1. CoO6Zn5 (P3m1, No. 156): HSEsol total magnetic moment per atom 0.25 μB per atom
2. AuBiSr (P6_3/mmc, No. 194), -1% (10-10) biaxial strain: PBE+D3(BJ) theoretical E_gap 0.00 eV
3. GaN2Y (P3m1, No. 156): PBE (remark: without LO-TO splitting) maximum zone-center phonon frequency (no LO-TO splitting) 606 cm⁻¹
4. GeSi3 (Pmma, No. 51): PBEsol atomic volume 20.8 Å³/atom
5. Cd3S2Se (P3m1, No. 156), at 3 GPa: PBE0 theoretical E_gap 2.56 eV
6. TlPbCl2Br (Pmma): PBEsol atomic volume 35.5 Å³/atom
7. NbTe2, sheet: PBE mean density of states in a window of roughly ±0.2 eV centred on E_F 1.032 states/eV per atom
8. stishovite (silicon dioxide) (P4_2/mnm, No. 136): BKS (force field) total-energy difference E − E_C2 -271.2 meV/atom
9. Ga2In2LuMn (Cmcm, No. 63): PBE cell parameter a 4.407 angstrom, lattice constant b 18.72 angstrom, c 6.120 angstrom
10. tetragonal silver tetraiodomercurate(II): r2SCAN formation energy -0.47 eV per atom
11. FeNi (Fmmm, No. 69): PBE theoretical E_gap 0.00 eV
12. Al3GaO6 (R3, No. 146), uniaxial strain ∥ [0001]: -1%: PBE0@PBE theoretical smallest valence-to-conduction band gap at the same k-point 7.067 eV [expt.: Al3GaO6 (alloy, R-3c): band gap = 7.88 eV (film, XPS energy-loss onset)]
13. O4SiSn (P2, No. 3): AM05 (remark: doubtful: it includes the strain energy of another functional's geometry) formation energy -1.87 eV per atom
14. lonsdaleite (carbon) (P6_3/mmc, No. 194): HSE06@PBE theoretical smallest valence-to-conduction band gap at the same k-point 6.257 eV [expt.: C (diamond, Fd-3m): smallest direct gap = 7.3 eV (Γ25'v to Γ15c)]
15. lanthanum(III) chloride (P6_3/m, No. 176), in the LaBr3 lattice: revPBE+D3 (remark: without LO-TO splitting) maximum zone-center phonon frequency (no LO-TO splitting) 219 cm⁻¹
16. strontium hafnate (P4mm, No. 99): HSE06@PBE theoretical E_gap 5.58 eV [expt.: SrHfO3 (cubic perovskite, Pm-3m): band gap = 6.1 eV]